We ran PET-OMat-S (machine-learned potential) on FePtPd2Ni4 (space group #99) and found that its shear modulus (VRH average) is 76.52 GPa, its Young's modulus (Voigt–Reuss–Hill average) is 199.7 GPa, its C11 is 239.6 GPa, its C12 is 136.9 GPa, its C13 is 139.2 GPa and its C33 is 224.8 GPa. When InGaTe2 (space group P-6m2) is calculated with SevenNet-l3i5+D3(BJ) (machine-learned potential), the shear modulus (VRH average) is 10.54 GPa, the Young's modulus (Voigt–Reuss–Hill average) is 27.92 GPa, the C11 is 54.85 GPa, the C12 is 25.93 GPa, the C13 is 15.10 GPa and the C33 is 31.32 GPa. We ran PET-OMAD-S (machine-learned potential) on fcc Ru and found that its shear modulus (VRH average) is 204.7 GPa, its Young's modulus (Voigt–Reuss–Hill average) is 508.0 GPa, its C11 is 545.4 GPa, its C12 is 217.6 GPa, its C44 is 237.5 GPa and its νH is 0.241. In experiments on Ru (P63/mmc), the shear modulus is 190.9 GPa (single crystal, 295 K). In experiments on Ru (hcp, P63/mmc), the Young's modulus is 432 GPa and the Poisson's ratio is 0.25 (298 K, annealed). We ran MACE-MPA-0 (machine-learned potential) on Mg5S3Se2 (space group #160) and found that its shear modulus (VRH average) is 18.33 GPa, its Young's modulus (Voigt–Reuss–Hill average) is 49.19 GPa, its C11 is 79.08 GPa, its C12 is 44.05 GPa, its C13 is 34.18 GPa and its C33 is 83.32 GPa.